DFT results

| Compound | Symmetry | Case | experimental value | Functional | Remark | Result |
|---|---|---|---|---|---|---|
| orthorhombic In2S2Se | Immm, No. 71 | - | - | rev-vdW-DF2 | - | lowest zone-centre optic mode frequency (negative when imaginary) -52.56 1/cm |
| cubic MgZn3O4 | P-43m, No. 215 | - | - | GGA-PBEsol | without LO-TO splitting | maximum zone-center phonon frequency (no LO-TO splitting) 532 1/cm |
| tetragonal TiCu3 | P4/mmm, No. 123 | - | - | DFT-LDA | - | DOS near EF (about ±0.2 eV) 0.611 states/eV per atom; average band velocity magnitude at EF 4.738 10⁵ m/s |
| trigonal Ga2AlPSb2 | P3m1, No. 156 | - | - | HISS | - | V/N 25.7 Å^3/atom |
| orthorhombic LaMg | Imma, No. 74 | - | - | HSE | - | DOS near EF (about ±0.2 eV) 0.682 states/eV per atom; average band velocity magnitude at EF 4.118 10⁵ m/s |
| thortveitite-type Y2Si2O7 | - | - | - | r²SCAN | - | static dielectric constant 8.7 |
| orthorhombic SnS | Pnma, No. 62 | biaxially strained by -2.4% in the (010) plane | unstrained SnS (orthorhombic alpha, Pnma): smallest direct gap = 1.5 eV | r²SCAN | - | theoretical Eg^dir 1.331 eV |
| orthorhombic BaSr2S3 | Immm, No. 71 | - | - | PET-OMAD-S (machine-learned potential) | - | V/N 29.8 Å^3/atom |
| orthorhombic Ta2WVC4 | Amm2, No. 38 | - | - | GGA-PBEsol | - | enthalpy of formation -0.20 eV atom⁻¹ |
| tetragonal YRu2GeSi | I4mm, No. 107 | biaxially strained by +2% in the (001) plane | - | HSE | - | theoretical E_gap 0.00 eV |
| orthorhombic Mg5TiAl2 | C222, No. 21 | - | - | r²SCAN | - | lowest zone-centre optic mode frequency (negative when imaginary) 109.2 1/cm |
| rhombohedral K5H4F | R-3m, No. 166 | - | - | HSE | - | theoretical E_gap 4.55 eV |